DFT results

Measurements on ZrTiO4 (alloy, Pbcn) at ambient pressure find a band gap of 3.65 eV (diffuse reflectance at room temperature). According to PBEsol, ZrTiO4 (R-3m) (at 3 GPa) has a calculated minimum direct energy gap of 1.872 eV.
When LaNbO4 (C2/c) is measured, the optical gap is 4.35 eV (from a fit that allows for excitons, at an unstated temperature, by diffuse reflectance, on a powder). According to r2SCAN, scheelite LaNbO4 (P = 5 GPa) has a calculated minimum direct energy gap of 4.755 eV.
According to GW (G0W0 from PBE), ordered BaZr0.5Ti0.5O3 (#225) has a calculated minimum direct energy gap of 3.796 eV.
Experimentally, RuSi (P213) has a band gap of 0.26 eV (electrical transport). According to PBE, FeSi-type RuSi has a calculated minimum direct energy gap of 0.324 eV.
Experimentally, unstrained Lu2O3 (cubic, Ia-3) has a band gap of 5.8 eV. According to HSE06@PBE, A-type Lu2O3 (-0.75% (0001) biaxial strain) has a calculated minimum direct energy gap of 5.855 eV.
According to PBE, ordered Zr0.75Hf0.25O2 (#115) (-2% (001) biaxial strain) has a calculated minimum direct energy gap of 4.298 eV.
At the GLLB-SC level, ordered Hf0.75Zr0.25O2 (#25) shows a calculated minimum direct energy gap of 7.696 eV.
According to HSE03, Y2S2Se (P-3m1) has a calculated minimum direct energy gap of 2.471 eV.
At the PBE0@PBE level, Cd5ZnS6 (Cm) shows a calculated minimum direct energy gap of 2.869 eV.
According to GW (G0W0 from PBE), HfSiC2 (R3m) has a calculated minimum direct energy gap of 1.697 eV.
As measured, MgZnO2 (alloy, P63mc) has a band gap of 4.5 eV (film). At the HSE06@PBE level, MgZnO2 (Pmn21) (-3% uniaxial strain along [010], other dimensions held) shows a calculated minimum direct energy gap of 3.648 eV.
According to HSE06, ordered Si0.5Ge0.5 (#160) (+1% equibiaxial strain in (11-20), other strain components zero) has a calculated minimum direct energy gap of 1.324 eV.